Benchmark for C3H9Cl3MnN2O2 (Pca21)

Volume. Calculations give 11.87 Å³/atom with r²SCAN+U+rVV10. Experiment gives 12.39 Å³/atom (293 K, diffraction).